1. Co3PdSi4 [R3], under 12 GPa pressure: PBEsol a 6.221 angstrom, c-axis lattice parameter 7.756 angstrom, density 7.579 g cm⁻³, avg. NN distance rNN 2.301 angstrom, shortest center-to-vertex distance in the Co coordination polyhedron 2.290 angstrom, longest Co–neighbour distance in the first coordination sphere 2.748 angstrom
2. GeVCSn [Pmm2]: PBE a 3.349 angstrom, lattice parameter b 3.772 angstrom, c-axis lattice parameter 6.040 angstrom, density 5.534 g cm⁻³, avg. NN distance rNN 2.141 angstrom
3. TiAl3 [Cmmm]: r²SCAN a 5.466 angstrom, lattice parameter b 8.263 angstrom, c-axis lattice parameter 2.824 angstrom, density 3.354 g cm⁻³, avg. NN distance rNN 2.733 angstrom; vs lab value: TiAl3 (I4/mmm): density 3.4 g/cm³
4. ScVMo2 [P2/m], biaxially strained by +3% in the (010) plane: PBEsol a 2.848 angstrom, lattice parameter b 4.139 angstrom, c-axis lattice parameter 5.506 angstrom, density 7.445 g cm⁻³, avg. NN distance rNN 2.606 angstrom, shortest center-to-vertex distance in the V coordination polyhedron 2.569 angstrom
5. In2CS [R3m]: PBEsol a 3.795 angstrom, c-axis lattice parameter 19.82 angstrom, density 5.516 g cm⁻³, avg. NN distance rNN 2.269 angstrom
6. CoRuSi2 [P4mm], under 12 GPa pressure: PBE a 3.026 angstrom, c-axis lattice parameter 5.126 angstrom, density 7.649 g cm⁻³, avg. NN distance rNN 2.304 angstrom, shortest center-to-vertex distance in the Ru coordination polyhedron 2.385 angstrom, longest Ru–neighbour distance in the first coordination sphere 3.026 angstrom
7. Sr2Ni4Cu2P5 [I4/mmm]: PBE a 3.984 angstrom, c-axis lattice parameter 24.83 angstrom
8. Na4MgTe2Cl2 [I4/mmm], -2.25% uniaxial strain along [110]: PBE a 5.836 angstrom, c-axis lattice parameter 13.84 angstrom, density 3.117 g cm⁻³, avg. NN distance rNN 2.786 angstrom, shortest center-to-vertex distance in the Cl coordination polyhedron 2.602 angstrom, average transverse strain 0.721 %
9. ordered W0.5Mo0.5SSe [P-6m2], uniaxial strain ∥ [1-100]: +0.5%: r2SCAN+D3(BJ) a 3.245 angstrom, c-axis lattice parameter 12.68 angstrom, density 7.230 g cm⁻³, avg. NN distance rNN 2.467 angstrom, shortest center-to-vertex distance in the Mo coordination polyhedron 2.416 angstrom, longest Mo–neighbour distance in the first coordination sphere 2.421 angstrom
10. HfMo3N4 [P-3m1], biaxially strained by -1.5% in the (0001) plane: r²SCAN a 2.858 angstrom, c-axis lattice parameter 11.54 angstrom, density 10.63 g cm⁻³, avg. NN distance rNN 2.181 angstrom, shortest center-to-vertex distance in the Mo coordination polyhedron 2.169 angstrom, longest Mo–neighbour distance in the first coordination sphere 2.184 angstrom
11. Ta2O5 [Pmmn], under 3 GPa pressure: PBE a 3.852 angstrom, lattice parameter b 13.08 angstrom, c-axis lattice parameter 3.877 angstrom, density 7.511 g cm⁻³, avg. NN distance rNN 1.939 angstrom, longest Ta–neighbour distance in the first coordination sphere 2.215 angstrom; vs lab value: Ta2O5 (rhombic) at ambient pressure: density 8.2 g/cm³
12. ordered PbZr0.5Ti0.5O3 [P4mm], biaxially strained by +2.4% in the (001) plane: r²SCAN a 4.110 angstrom, c-axis lattice parameter 8.211 angstrom, density 7.775 g cm⁻³, avg. NN distance rNN 2.093 angstrom, shortest center-to-vertex distance in the O coordination polyhedron 1.784 angstrom, longest O–neighbour distance in the first coordination sphere 2.109 angstrom
13. HfZrTi2Se8 [Pmm2]: PBEsol a 5.171 angstrom, lattice parameter b 5.172 angstrom, c-axis lattice parameter 10.50 angstrom, density 5.897 g cm⁻³, avg. NN distance rNN 2.540 angstrom, shortest center-to-vertex distance in the Se coordination polyhedron 2.472 angstrom
14. Ag2HgI4 [I-4]: PBEsol a 6.306 angstrom, c-axis lattice parameter 12.63 angstrom, density 6.111 g cm⁻³, avg. NN distance rNN 2.795 angstrom, shortest center-to-vertex distance in the Ag coordination polyhedron 2.790 angstrom, longest Ag–neighbour distance in the first coordination sphere 2.792 angstrom; vs lab value: a = 6.317, c = 12.633 Å (diffraction), density 5.93 g/cm³
15. Mg3In3Si2 [Pm], -2.4% biaxial strain in the (001) plane: PBE a 6.595 angstrom, lattice parameter b 4.150 angstrom, c-axis lattice parameter 6.834 angstrom, density 4.378 g cm⁻³, avg. NN distance rNN 2.733 angstrom, shortest center-to-vertex distance in the In coordination polyhedron 2.685 angstrom
16. MoCrSi2 [P21]: PBEsol a 4.701 angstrom, lattice parameter b 4.722 angstrom, c-axis lattice parameter 4.706 angstrom, density 6.490 g cm⁻³, avg. NN distance rNN 2.363 angstrom, lattice parameter β (conventional cell) 90.75 °
17. SrBe3O4 [P-62c]: PBE a 4.627 angstrom, c-axis lattice parameter 8.996 angstrom, density 3.557 g cm⁻³, avg. NN distance rNN 1.710 angstrom; vs lab value: a = 4.596, c = 8.93 Å (diffraction)
18. CuGaO2 [P3m1]: PBEsol a 3.182 angstrom, c-axis lattice parameter 5.422 angstrom, density 5.774 g cm⁻³, avg. NN distance rNN 1.898 angstrom; vs lab value: CuGaO2 (R-3m): density 6.034 g/cm³ (X-ray)
19. LiTi2Mn6O13 [R-3]: PBE+U a 7.859 angstrom, c-axis lattice parameter 14.37 angstrom
20. La2Y3LuO9 [Cm], biaxially strained by -3% in the (100) plane: PBE a 14.78 angstrom, lattice parameter b 3.476 angstrom, c-axis lattice parameter 8.538 angstrom, density 6.633 g cm⁻³, avg. NN distance rNN 2.262 angstrom, shortest center-to-vertex distance in the La coordination polyhedron 2.287 angstrom
21. Mo3ReS8 [Imm2], biaxially strained by +2% in the (001) plane: PBE+D3(BJ) a 3.196 angstrom, lattice parameter b 24.58 angstrom, c-axis lattice parameter 5.422 angstrom, density 5.696 g cm⁻³, avg. NN distance rNN 2.392 angstrom, shortest center-to-vertex distance in the Re coordination polyhedron 2.367 angstrom
22. SiPBr [Ima2]: PBE+D3(BJ) a 5.746 angstrom, lattice parameter b 4.905 angstrom, c-axis lattice parameter 11.21 angstrom, density 2.921 g cm⁻³, avg. NN distance rNN 2.265 angstrom, shortest center-to-vertex distance in the P coordination polyhedron 2.155 angstrom
23. chalcopyrite CuGaSe2, biaxially strained by +1.2% in the (001) plane: r²SCAN a 5.678 angstrom, c-axis lattice parameter 10.95 angstrom, density 5.482 g cm⁻³, avg. NN distance rNN 2.425 angstrom, shortest center-to-vertex distance in the Ga coordination polyhedron 2.438 angstrom, longest Ga–neighbour distance in the first coordination sphere 2.438 angstrom; vs lab value: unstrained CuGaSe2 (chalcopyrite, I-42d): a = 5.61, c = 11 Å (298 K), density 5.45 g/cm³
24. TaVC2 [P-6m2]: PBE a 3.037 angstrom, c-axis lattice parameter 5.066 angstrom, density 10.50 g cm⁻³, avg. NN distance rNN 2.137 angstrom, shortest center-to-vertex distance in the Ta coordination polyhedron 2.220 angstrom, longest Ta–neighbour distance in the first coordination sphere 2.220 angstrom